HSE06@PBE predicts that pyrite-type magnesium fluoride has a calculated minimum direct energy gap of 8.996 eV. Experiment gives MgF2 (P42/mnm) a band gap of 12.0 eV. PBE0@PBE gives ordered In₀.₅Al₀.₅Sb in P3m1 a calculated minimum direct energy gap of 1.422 eV. HSE06 predicts that ordered InSe₀.₇₅S₀.₂₅ in R3m ((0001)-plane biaxial strain: -1.6%) has a calculated minimum direct energy gap of 1.083 eV. HSE06 gives Sr₂GaVO₆ in Fm3̄m a calculated minimum direct energy gap of 2.924 eV. HSE06@PBE gives Sr₂ZrSnO₆ in C2/m a calculated minimum direct energy gap of 5.684 eV. r²SCAN gives ScGe₂NbO₈ in I4̄ a calculated minimum direct energy gap of 3.422 eV. MS2 predicts that Ga₃Al₃As₂Sb₄ in Cm ((100)-plane biaxial strain: -2.4%) has a calculated minimum direct energy gap of 0.455 eV. SCC-DFTB (tight binding) gives R8 silicon in R3̄ a calculated minimum direct energy gap of 0.825 eV. Measurements on Si (crystalline silicon, Fd-3m) find a smallest direct gap of 3.35 eV (E0' transition). PBE0@PBE predicts that Sr₃ZrHf₂O₉ in P4/mmm ((001)-plane biaxial strain: -1.5%) has a calculated minimum direct energy gap of 6.414 eV. LDA predicts that tungsten disulfide in P6₃/mmc ((0001)-plane biaxial strain: +0.5%) has a calculated minimum direct energy gap of 1.742 eV. In experiments on unstrained WS2 (P63/mmc), the smallest direct gap is 1.97 eV (spectroscopic ellipsometry). HSE06@PBE predicts that KAs₄O₆I in P6/mmm ((0001)-plane biaxial strain: +1.5%, cell clamped out of plane) has a calculated minimum direct energy gap of 3.560 eV. LDA gives potassium tetrafluoroindate in I4̄m2 a calculated minimum direct energy gap of 3.905 eV. HSE06@PBE predicts that Ga2TeSe in P63mc has a calculated minimum direct energy gap of 1.063 eV. Measurements on GaTe0.5Se0.5 (alloy, monoclinic, C2/m) find a band gap of 1.8 eV (nanostructure, photoluminescence). HSE06@PBE gives h-BN-type magnesium oxide (relaxed from P63/mmc) a calculated minimum direct energy gap of 5.199 eV. In the lab, MgO (magnesia, Fm-3m) shows a band gap of 7.8 eV. HSE03 gives ScAl3N4 in Cm a calculated minimum direct energy gap of 4.854 eV. HSE06@PBE predicts that antiferroelectric orthorhombic lead hafnate (uniaxial strain ∥ [010]: +0.5%) has a calculated minimum direct energy gap of 3.732 eV. Experiment gives unstrained PbHfO3 (perovskite, Pbam) a band gap of 3.4 eV (optical measurement).